Calculated properties

formula, space group, system, method, mean atomic volume [Å3/atom], measured
InGa2N2As, P3m1, -1% biaxial strain in the (11-20) plane, PET-MAD-S 1.6 (machine-learned potential), 16.0, -
In5BN6, P3m1, -, SevenNet-0 (machine-learned potential), 14.6, -
Rb4Cr2O5, Cm, -, PBE+U, 24.5, -
WTiP2I2, P-6m2, -, rev-vdW-DF2, 24.3, -
ScSr2VO6, P4/mmm, -, PBE, 12.8, -
La2CuGa, P4/mmm, -, PBE, 25.7, -
TiSiC2, R3m, -1.6% uniaxial strain along [0001], PET-OMAD-S (machine-learned potential), 11.6, -
KNbSe3, R3m, at 4.5 GPa, PBE, 25.6, -
thortveitite (Sc2Si2O7), C2/m, +2% biaxial strain in the (001) plane, PBE, 12.1, unstrained Sc2Si2O7 (C2/m): volume = 11.47 Å³/atom (diffraction)
Mg3Li2Au, P-3m1, -, PBEsol, 17.9, -
WMoN2, P-3m1, +0.8% biaxial strain in the (10-10) plane, MACE-MPA-0 (machine-learned potential), 10.1, -
NbSi5C6, P3m1, -, PBE, 11.1, -
W4Se7Te, P3m1, -1.2% biaxial strain in the (0001) plane, PBE+D3(BJ), 20.0, -
Ca2Hg3Si, R-3m, -, PET-OMAD-S (machine-learned potential), 22.7, -
In2PSb, R3m, -, PET-OMat-S (machine-learned potential), 31.3, -
B2 NiMn, Pm-3m, at 4 GPa, MEAM (force field), 11.4, NiMn (Pm-3m) at ambient pressure: volume = 13.23 Å³/atom (diffraction)